Simulation summary

Crystal, Symmetry, System, Functional, Result, experiment
Sr3GeO5, P-43m, at 15 GPa, HSE06, cell volume per atom 14.6 Å3/atom, -
monoclinic ordered La₂P₀.₅Sb₀.₅Bi, "P2/m, no. 10", -, r²SCAN, E_f -1.46 eV per atom, -
monoclinic AgHg₂LuSe₂S₂, "Cm, no. 8", -, PET-MAD-S 1.6 (machine-learned potential), Hill shear modulus 9.10 GPa; Hill-averaged Young's modulus 25.20 GPa; Hill-averaged Poisson ratio 0.385; vL (polycrystal) 2.654 km s⁻¹; transverse elastic wave velocity in the polycrystal 1.148 km s⁻¹; elastic-constant Debye temperature TD 128.3 K, -
hexagonal SrIn₅, "P6/mmm, no. 191", +2.25% [112̄0]/[0001] shear strain, r²SCAN, nearest-neighbor distance averaged over all atoms 3.155 Å; shortest In nearest-neighbour distance 3.005 Å; longest In–neighbour distance in the first coordination sphere 3.934 Å, -
NaCd2InSe2S2, Fmm2, -, r²SCAN, E_f -0.91 eV per atom, -
tetragonal YNiP₂, "I4̄m2, no. 119", -, PBEsol, length of lattice vector a 3.771 Å; c lattice constant 9.083 Å; D_calc 5.388 g/cm^3; nearest-neighbor distance averaged over all atoms 2.372 Å, -
orthorhombic ordered Mo₁.₅W₀.₅N, "Pmm2, no. 25", -, r²SCAN, E_f -0.33 eV per atom, -
orthorhombic Li₂SiSe₃, "Imm2, no. 44", -, SevenNet-l3i5 (machine-learned potential), Hill shear modulus 10.53 GPa; Hill-averaged Young's modulus 28.40 GPa; Hill-averaged Poisson ratio 0.348; vL (polycrystal) 3.704 km s⁻¹; transverse elastic wave velocity in the polycrystal 1.789 km s⁻¹; elastic-constant Debye temperature TD 209.2 K, -
NaSrSb, F-43m, -, TM, average electron effective mass 0.63 m0, -
zircon scandium vanadate, -, -, PBEsol, calculated energy gap 2.58 eV, "optical gap = 3.49 eV (77 K, lowest band of the luminescence excitation spectrum)"
trigonal Ba₂CaSe₃, "P3̄m1, no. 164", -, LDA, elastic-constant Debye temperature TD 245.1 K, -
B20 PtAl, P213, -, vdW-DF3-opt1, N(E) within ~0.2 eV of EF 0.227 states/eV per atom, -
CuGePAs, R3m, -, N12, N(E) within ~0.2 eV of EF 0.340 states/eV per atom; average Fermi velocity 5.490 10⁵ m/s, -
trigonal W₂MoSnC₄, "P3m1, no. 156", -, PBEsol, K0 198 GPa, -
AlB2-type hafnium diboride, -, under uniaxial strain of +1% in the [11̄00] direction, PET-OMAD-S (machine-learned potential), softest optical mode frequency at q = 0 (negative if unstable) 412.4 cm⁻¹, -
monoclinic SrSnS₂, "Cm, no. 8", -, GLLB-SC, hole effective mass mh* harmonically averaged over directions 0.173 m0, -